{"compound": "GaP (gallium phosphide)", "system": "[110] axis strained uniaxially by +2%", "method": "r2SCAN meta-GGA", "lowest optical-branch frequency at the BZ center (negative for an imaginary mode) [cm-1]": 353.4}
{"compound": "Heusler FeCo2Ge", "space_group": "Fm-3m", "method": "DFT-LDA", "⟨vF⟩ [10⁵ m/s]": 2.496, "maximum spin magnetic moment on a single atom [Bohr magnetons]": 2.756}
{"compound": "AlN (aluminum nitride)", "experiment": "band gap = 6.1 eV (direct)", "method": "HSE03", "calculated E_gap [eV]": 5.29}
{"compound": "SiO2 (silica)", "space_group": "#5", "experiment": "SiO2 (α quartz, P3121): formation enthalpy = -3.14 eV/atom (298 K)", "method": "GGA-PBE", "ΔHf [eV atom⁻¹]": -2.77}
{"compound": "AlBiO3", "space_group": "#160", "method": "WC", "electron effective mass m* [m_0]": 1.32}
{"compound": "Co7Mn", "space_group": "#123", "method": "GGA-PBEsol", "V/N [Å3/atom]": 10.7}
{"compound": "Cd3In", "space_group": "#221", "method": "GGA-PBEsol", "density of states N(E) averaged over approximately EF ± 0.2 eV [states/eV per atom]": 0.336, "⟨vF⟩ [10⁵ m/s]": 14.40}
{"compound": "GeHfO8TiZr", "space_group": "#82", "system": "[001] axis strained uniaxially by -1.5%", "method": "PET-MAD-S 1.6 (machine-learned potential)", "strain energy [meV atom⁻¹]": 2.073, "uniaxial normal stress (compression negative) [GPa]": -4.380}
{"compound": "HfSSe", "system": "sheet", "method": "r2SCAN meta-GGA", "remark": "doubtful", "ionisation energy [eV]": 5.98}
{"compound": "In2CS", "space_group": "R3m", "system": "+2% biaxial strain in the (0001) plane", "method": "GGA-PBEsol", "V/N [Å3/atom]": 21.2}
{"compound": "ordered PbGe0.5Sn0.5", "space_group": "#156", "method": "r2SCAN+SOC", "calculated E_gap [eV]": 0.00}
{"compound": "FHHf2", "space_group": "#115", "system": "at 6 GPa", "method": "GGA-PBE", "V/N [Å3/atom]": 13.4}
{"compound": "Sc5AlN6", "space_group": "P-3m1", "method": "HSE06 hybrid DFT", "remark": "doubtful: the step to a band edge, which was taken from another method's bands, may not hold here", "calculated E_gap [eV]": 1.04}
{"compound": "marcasite-type FeSe2", "space_group": "Pnnm", "system": "+1.2% uniaxial strain along [010]", "experiment": "unstrained FeSe2 (Pnnm): volume = 16.61 Å³/atom (diffraction)", "method": "GGA-PBE", "remark": "doubtful", "V/N [Å3/atom]": 16.8}
{"compound": "BiMnNa", "space_group": "#129", "method": "GGA-PBE", "electron effective mass m* [m_0]": 1.22}
{"compound": "AlAs2Ga3P2", "space_group": "#25", "system": "[001] axis strained uniaxially by +2%", "method": "GW (G₀W₀@PBE)", "calculated E_gap [eV]": 1.74}
{"compound": "CaH9Re", "space_group": "#194", "method": "GGA-PBE", "V/N [Å3/atom]": 8.4}
{"compound": "CdO3Sn2", "space_group": "#12", "system": "[010] axis strained uniaxially by -2.4%", "method": "GGA-PBE", "V/N [Å3/atom]": 18.4}
{"compound": "CsInSeTe", "space_group": "Pmm2", "method": "GGA-PBE", "ΔHf [eV atom⁻¹]": -0.68}
{"compound": "Zn2GeSiN4", "space_group": "Pc", "system": "+2.25% biaxial strain in the (001) plane, other dimensions held", "method": "GGA-PBEsol", "electron effective mass m* [m_0]": 0.23}
{"compound": "ordered Si2.5Ge0.5C2", "space_group": "#44", "method": "optB88-vdW", "density of states N(E) averaged over approximately EF ± 0.2 eV [states/eV per atom]": 0.081}
{"compound": "ordered Sn0.5Si0.5O2", "space_group": "#31", "system": "+2.4% (001) biaxial strain, out-of-plane dimension fixed", "method": "rigid-ion Morse (force field)", "strain energy [meV atom⁻¹]": 18.70, "average in-plane normal stress (+ tensile, − compressive) [GPa]": 11.59}
{"compound": "B2In2Mo", "space_group": "#44", "method": "GGA-PBEsol", "V/N [Å3/atom]": 15.3}
{"compound": "Sr2VAs2O9", "space_group": "Cc", "method": "r2SCAN meta-GGA", "magnetization M [μB/atom]": 0.07}
{"compound": "Sb2Te3", "system": "sheet, +3% biaxial strain in its plane", "method": "GGA-PBEsol", "mean NN distance [angstrom]": 3.034, "vertical distance between the top and bottom atoms [angstrom]": 7.114, "minimum first-shell distance around Sb [angstrom]": 3.004, "distance from antimony to the furthest atom in its first coordination sphere [angstrom]": 3.155}
{"compound": "CLi6Se", "space_group": "#187", "system": "using the Li6CS cell parameters", "method": "PBE+SOC", "density of states N(E) averaged over approximately EF ± 0.2 eV [states/eV per atom]": 0.106}
{"compound": "α-BiLi", "method": "r2SCAN meta-GGA", "remark": "doubtful; without LO-TO splitting", "highest Γ-point phonon frequency [cm-1]": 247}
{"compound": "CsH6HfKO6", "space_group": "#146", "method": "HSE06@PBE", "calculated E_gap [eV]": 6.61}
{"compound": "zinc-blende GaAs", "space_group": "F-43m", "system": "+1.5% biaxial strain in the (001) plane", "experiment": "unstrained GaAs (F-43m): highest zone-centre phonon = 268.2 cm⁻¹ (far-infrared ellipsometry)", "method": "GFN1-xTB (tight binding)", "remark": "without LO-TO splitting", "highest Γ-point phonon frequency [cm-1]": 208}
{"compound": "Cs3TaO8", "space_group": "I-42m", "system": "+3% biaxial strain in the (110) plane, other dimensions held", "method": "GGA-PBEsol", "calculated minimum direct band gap [eV]": 3.101}
{"compound": "cubic cobalt monogermanide", "method": "r2SCAN meta-GGA", "V/N [Å3/atom]": 12.0}
{"compound": "Fe (iron)", "space_group": "#139", "experiment": "Fe (γ, Fm-3m): ordered moment = 0.7 μB (for Fe, neutron diffraction)", "method": "PW91", "density of states N(E) averaged over approximately EF ± 0.4 eV [states/eV per atom]": 1.258, "maximum spin magnetic moment on a single atom [Bohr magnetons]": 1.530}